ZrOs3B2 in P6/mmm | MS-B86bl | average volume per atom 12.8 Å^3/atom
Sr2Cu3Al6 in P-62m | DFT (PBEsol) | average volume per atom 19.5 Å^3/atom
HfZr2S6 in P-31m | DFT-LDA | average volume per atom 20.6 Å^3/atom
Sc4PtNi2Au in R-3m | DFT (r2SCAN) | average volume per atom 17.2 Å^3/atom
Mg6ZnInGa in P-62c | SevenNet-0 (machine-learned potential) | average volume per atom 21.1 Å^3/atom
BaSrMg5Ag5 in Pmmm | DFT (r2SCAN) | average volume per atom 24.0 Å^3/atom
CrPS4 in C2/m | rVV10 | average volume per atom 20.5 Å^3/atom [experiment: CrPS4 (C2): volume = 20.16 Å³/atom (diffraction)]
CaPb3Ag4Bi4 in Cm | DFT (PBEsol) | average volume per atom 26.6 Å^3/atom
InAl3P4 in Cm | r2SCAN+D4 | average volume per atom 21.5 Å^3/atom
Zr6TeSe5 in P-62m | DFT (PBEsol) | average volume per atom 19.9 Å^3/atom
MgSc2Sn2 in P4/mbm | DFT (PBEsol) | average volume per atom 22.6 Å^3/atom
Ca2CdAsBi in Cmc21 | r2SCAN+D3(BJ)-ATM | average volume per atom 28.1 Å^3/atom
CdI2-type silicon(IV) sulfide | HSE06+D3 | average volume per atom 18.3 Å^3/atom [experiment: SiS2 (I-42d): volume = 21.34 Å³/atom (diffraction)]
CdZn2Se2Te in P3m1 | Stillinger-Weber (force field) | average volume per atom 26.2 Å^3/atom
Y5Sc4In4 in I4/m | DFT (r2SCAN) | average volume per atom 27.4 Å^3/atom
Pd3AuIn in Cmcm | DFT (PBEsol) | average volume per atom 16.4 Å^3/atom
Sc3Co2Pd in P4/mmm | r2SCAN+rVV10 | average volume per atom 16.1 Å^3/atom
CaPbTeS in P4/mmm | hybrid DFT (HSE06) | average volume per atom 29.6 Å^3/atom
Hf2Ti4PdSb in Pm | HISS | average volume per atom 18.1 Å^3/atom
MgHfSn2 in R-3m | DFT (r2SCAN) | average volume per atom 22.7 Å^3/atom
calcium metastannate in R-3 | MACE-MPA-0 (machine-learned potential) | average volume per atom 13.9 Å^3/atom [experiment: volume = 13.29 Å³/atom (diffraction)]
MnAuZn2 in I-4m2 | PET-OMat-S (machine-learned potential) | average volume per atom 15.3 Å^3/atom
NaSr2O6I in Fm-3m | MACE-MPA-0 (machine-learned potential) | average volume per atom 13.9 Å^3/atom
Ca2SCl2 in R-3m | HSE06+D3(BJ) | average volume per atom 24.7 Å^3/atom
cobalt(II) tellurite in Pnma | hybrid DFT (HSE06) (remark: not the ground state) | average volume per atom 12.1 Å^3/atom
InAlBP3 in Cm | DFT (PBEsol) | average volume per atom 18.4 Å^3/atom
Pd2Ni3GeSi3 in Amm2 | DFT (PBEsol) | average volume per atom 12.8 Å^3/atom
Mg3Te2Se in Immm | MS-B86bl | average volume per atom 24.7 Å^3/atom
Tb2Pd2In in P4/mbm | DFT (r2SCAN) | average volume per atom 22.1 Å^3/atom
NbMo4CuAl2 in Pm | r2SCAN+D3(BJ) | average volume per atom 15.0 Å^3/atom
Ni5Pt4 in I4/mmm | DFT (PBEsol) | average volume per atom 12.6 Å^3/atom
LaYMo2N6 in Pm | DFT (PBEsol) | average volume per atom 15.8 Å^3/atom